{"compound": "In2GaSbAs2", "space_group": "Imm2", "method": "PET-OMat-S (machine-learned potential)", "elastic Debye temperature [K]": 236.6}
{"compound": "B3Al2As5", "space_group": "C2, no. 5", "method": "MACE-MPA-0 (machine-learned potential)", "elastic Debye temperature [K]": 393.2}
{"compound": "Ti2VPt", "space_group": "Fm-3m", "method": "r2SCAN", "elastic Debye temperature [K]": 371.8}
{"compound": "CuO", "space_group": "P63mc", "method": "LDA", "elastic Debye temperature [K]": 290.1, "expt.": "CuO (C2/c): Debye temperature = 390 K (calorimetric, low-temperature heat capacity)"}